Calculated properties

When Cd2HfZrN4 [Cmmm, #65] is calculated with r2SCAN meta-GGA, the mean atomic volume is 12.5 Å3/atom.

We ran optB88-vdW on NiAl [P213, #198] (remark: doubtful: it includes the strain energy of another functional's geometry) and found that its energy relative to the CsCl-type phase is 22.36 meV per atom.

We ran r2SCAN+D3(BJ) on C6H4BrNO3 [P21/c, #14] (3 GPa) (remark: doubtful) and found that its directional harmonic mean hole mass ⟨1/m_h*⟩⁻¹ is 0.996 mₑ.

We ran GW (G₀W₀@HSE06) on Na3Ba3As2Bi [P-62m] (at 1.5 GPa) and found that its calculated minimum direct energy gap is 1.723 eV.

We ran EAM (force field) on Co7Pb [I4/mmm, #139] and found that its elastic stiffness constant C44 is 51.80 GPa, its ν (Hill average) is 0.386, its longitudinal sound speed in the polycrystalline material is 4.556 km s⁻¹, its shear sound speed (polycrystalline) is 1.962 km s⁻¹ and its Debye temperature from elastic constants is 277.9 K.

We ran GLLB-SC on BeCd4S5 [I-4, #82] and found that its calculated energy band gap is 2.94 eV.

When Pt7Ni [Fm-3m, #225] (-3% strain applied along the [111] axis) is calculated with HSE06 hybrid DFT (remark: doubtful), the mean atomic volume is 14.7 Å3/atom.

In the lab, BiTaO4 (Pnna) shows a volume of 13.72 Å³/atom (diffraction). When BiTaO4 [P-4m2, #115] is calculated with SevenNet-0 (machine-learned potential), the mean atomic volume is 12.6 Å3/atom.